How well do first-principles methods describe PdCl2 (Pnnm)?

### Formation energy
| source | value | notes |
|---|---|---|
| r²SCAN | -0.632 eV/atom | calculated |
| GGA-PBEsol | -0.491 eV/atom | calculated |
| lab | -189.9 kJ/mol, or -0.6561 eV/atom | formation enthalpy, 298 K |
| lab | -163 kJ/mol, or -0.563 eV/atom | formation enthalpy, orthorhombic |

### Volume
| source | value | notes |
|---|---|---|
| GGA-PBEsol | 25.01 Å³/atom | calculated |
| r²SCAN | 26 Å³/atom | calculated |
| lab | 23.33 Å³/atom | diffraction |

### Density
| source | value | notes |
|---|---|---|
| r²SCAN | 3.77 g/cm³ | calculated |
| GGA-PBEsol | 3.924 g/cm³ | calculated |
| lab | 4 g/cm³ | rhombic |